First-principles data

* AlGa3N2Sb2 (P3m1): LAK density of electronic states g(E) within roughly 0.2 eV on either side of the Fermi level 0.187 states/eV per atom
* Ti3SnO8 (C222): DFT-r2SCAN Γ-point frequency of the computational cell's topmost phonon branch 817.8 cm⁻¹, ΔH_mix relative to TiO2 (I41/amd) and SnO2 (I41/amd) 20.76 meV per atom
* LaLuNb2O8 (Cm), +1% biaxial strain in the (001) plane: DFT-HSE06 theoretical band gap Eg 4.24 eV
* MgZn3SeTe3 (R3m): PET-MAD-S 1.6+D3(BJ) (machine-learned potential) compression modulus 49 GPa
* zeta′-Au5Sn: DFT-r2SCAN a-axis length 5.130 Å, c lattice constant 14.52 Å, density 16.61 g/cm^3, average distance from each atom to its closest neighbor 2.930 Å, minimum first-shell distance around Sn 2.962 Å, largest Sn–ligand distance in the first coordination shell 2.971 Å; vs observed: a = 5.092, c = 14.333 Å (diffraction), density = 17.08 g/cm³ (ζ', hcp)
* Cu2MnSiSe4 (I-42m), biaxially strained by +1.6% in the (001) plane, cell otherwise fixed: DFT (LDA) max. atomic spin moment ms 4.110 μB
* Pt2SSeTe2 (R3m): rVV10 density of electronic states g(E) within roughly 0.2 eV on either side of the Fermi level 0.631 states/eV per atom
* MgZrIrIn (F-43m): DFT-r2SCAN compression modulus 141 GPa
* AlBP2 (P3m1), at 6 GPa: DFT-HSE06 theoretical band gap Eg 1.06 eV
* LiVN2 (I-42d): DFT-PBEsol compression modulus 89 GPa
* HgTe (P4_2/mnm): SevenNet-0 (machine-learned potential) (remark: without LO-TO splitting) ω_max(Γ) 127 cm⁻¹; vs observed: HgTe (zinc blende, F-43m): highest zone-centre phonon = 116 cm⁻¹ (film, 1.5 K, resonant Raman scattering)
* wurtzite GaN (P63mc), +2.25% shear strain between [1-100] and [11-20]: DFT-r2SCAN total energy per atom referenced to zero strain 2.066 meV per atom, shear stress 2.591 GPa
* Cd2Zn4S2TeSe3 (C2), lattice fixed to that of Mg2Zn4S2TeSe3: DFT-PBEsol (remark: without LO-TO splitting) ω_max(Γ) 299 cm⁻¹
* YScO3 (Imma), P = 15 GPa: DFT-PBEsol (remark: without LO-TO splitting) ω_max(Γ) 777 cm⁻¹
* L10 VIr (P4/mmm): DFT-r2SCAN average volume per atom 13.6 Å³ per atom; vs observed: volume = 14.00 Å³/atom (diffraction)
* Hf2BTe (R-3m): HSE12s average volume per atom 18.9 Å³ per atom